Computed values

Within PBEsol+D3, CuIn2AsTe2 (I-4m2, no. 119) is found to have a volume of 29.0 Å3/atom.
Within DFT (r2SCAN), CsRbSeF6 (P3m1) is found to have a volume of 17.8 Å3/atom.
Within DFT (PBEsol), BAl3N2As2 (Cm, no. 8) is found to have an average DOS within approximately ±0.2 eV of the Fermi level of 0.057 states/eV per atom, a Hill shear modulus of 63.11 GPa, an E_VRH of 161.6 GPa, a Poisson's ratio (Hill) of 0.280, a vL (polycrystal) of 7.166 km/s and a shear sound speed (polycrystalline) of 3.960 km/s.
Ag2CuZn (C2/m, no. 12) was studied in DFT (r2SCAN), where its computed energy gap equals 0.00 eV.
Within PET-OMat-S (machine-learned potential), In4GaBP6 (C222, no. 21) (remark: without LO-TO splitting) is found to have a highest phonon wavenumber at q = 0 (without LO–TO splitting) of 536 cm-1.
Within hybrid DFT (HSE06), Ir2CdAl (P4/mmm) is found to have an average DOS within approximately ±0.2 eV of the Fermi level of 0.221 states/eV per atom, a ⟨vF⟩ of 10.07 10⁵ m/s, a Hill shear modulus of 101.0 GPa, an E_VRH of 260.4 GPa, a C11 of 340.5 GPa and a C12 of 135.8 GPa.
CaO2 (Pa-3, no. 205) was studied in DFT (PBEsol), where its ε(0) equals 10.3.
Within HISS+SOC, Rb2Li2Cd2Se3S (C2, no. 5) is found to have a computed energy gap of 2.89 eV.
Within DFT-LDA, BiSb3Se6 (Pm, no. 6) is found to have an E_form of -0.29 eV per atom.
Ga3AlP2As2 (Pmm2, no. 25) (pressurized to 0.5 GPa) was studied in AK13, where its ε∞ (isotropic average) equals 8.486 and its zero-frequency electronic refractive index (directional average) equals 2.913.
Sc4Cu3 (R-3m, no. 166) was studied in DFT (PBEsol), where its electron-phonon resistivity at 300 K equals 53.5 μΩ-cm.
LaYRu2Co2B4 (C222, no. 21) ([100] axis strained uniaxially by +0.75%) was studied in DFT (PBEsol), where its average DOS within approximately ±0.2 eV of the Fermi level equals 0.287 states/eV per atom, its E(ε) − E(0) equals 0.661 meV/atom and its uniaxial normal stress (compression negative) equals 2.284 GPa.
AlBN2 (Cm, no. 8) (+1.5% (001) biaxial strain) was studied in DSH, where its computed energy gap equals 4.92 eV.
Within DFT (PBEsol), MgCdZnS3 (R3m, no. 160) ([11-20] axis strained uniaxially by +2%) (remark: without LO-TO splitting) is found to have a highest phonon wavenumber at q = 0 (without LO–TO splitting) of 356 cm-1.
Ga2AlIn2Sb5 (R3m, no. 160) was studied in MACE-MPA-0 (machine-learned potential), where its lowest zone-centre optic mode frequency (negative when imaginary) equals 28.68 cm-1.
Within DD-r2SCANH, CdMgSSe (Pm, no. 6) is found to have a computed energy gap of 3.31 eV.
MnSb2 (I4/mcm, no. 140) was studied in PET-OMat-S (machine-learned potential), where its Hill shear modulus equals 28.48 GPa, its E_VRH equals 62.27 GPa, its C11 equals 73.22 GPa, its C12 equals -1.25 GPa, its C13 equals 2.89 GPa and its C33 equals 74.14 GPa.
Ba2CaS3 (Immm, no. 71) was studied in MACE-MPA-0 (machine-learned potential), where its Hill shear modulus equals 26.52 GPa, its E_VRH equals 66.35 GPa, its Poisson's ratio (Hill) equals 0.251, its vL (polycrystal) equals 4.622 km/s, its shear sound speed (polycrystalline) equals 2.664 km/s and its θD from the mean sound velocity equals 282.1 K.
Within PET-MAD-S 1.6 (machine-learned potential), In2Al4N3As3 (P3m1) (remark: without LO-TO splitting) is found to have a highest phonon wavenumber at q = 0 (without LO–TO splitting) of 745 cm-1.
Within DFT-LDA, BeScAlSe4 (I-4, no. 82) is found to have a volume of 23.3 Å3/atom.
Nb11Cu (Immm, no. 71) was studied in hybrid DFT (HSE06), where its computed energy gap equals 0.00 eV.
Within DFT (r2SCAN), HRhSe2 (Pmn21, no. 31) (in the HRhS2 lattice) (remark: doubtful: the gap is so narrow that the bands may be crossed or inverted) is found to have a computed lowest direct bandgap of 0.466 eV.
Within DFT-LDA, ZrTiGe (I4/mmm, no. 139) is found to have an average DOS within approximately ±0.2 eV of the Fermi level of 0.969 states/eV per atom.
When MgS (Fm-3m) is measured, the volume is 17.61 Å³/atom (diffraction). Within DFT (PBEsol), MgS (Pmmn, no. 59) is found to have a volume of 24.3 Å3/atom.